Simulation summary

1. Ge3Sn (No. 164): PBE (remark: doubtful: it includes the strain energy of another functional's geometry) formation energy per atom 0.06 eV atom⁻¹
2. In4GaP3As2 (No. 160): PBEsol formation energy per atom -0.20 eV atom⁻¹
3. rock-salt KCl (Fm-3m): PBEsol formation energy per atom -2.00 eV atom⁻¹; vs measured: formation enthalpy -436.5 kJ/mol (298 K)
4. CrB-type CaSi (No. 63): PBEsol formation energy per atom -0.58 eV atom⁻¹; vs measured: formation enthalpy -99.2 kJ/mol (give or take 0.023, at 298 K, from vapour pressures by Knudsen effusion)
5. Ta3Nb3CN5 (No. 99): PBE (remark: doubtful: it includes the strain energy of another functional's geometry) formation energy per atom -1.06 eV atom⁻¹
6. BiMnO3 (No. 161): r2SCAN (remark: doubtful: it includes the strain energy of another functional's geometry) formation energy per atom -1.73 eV atom⁻¹
7. NiPtGeSi (No. 6): PBEsol (remark: doubtful: it includes the strain energy of another functional's geometry) formation energy per atom -0.52 eV atom⁻¹
8. ScAlN2 (No. 5): PBEsol (remark: doubtful: it includes the strain energy of another functional's geometry) formation energy per atom -1.63 eV atom⁻¹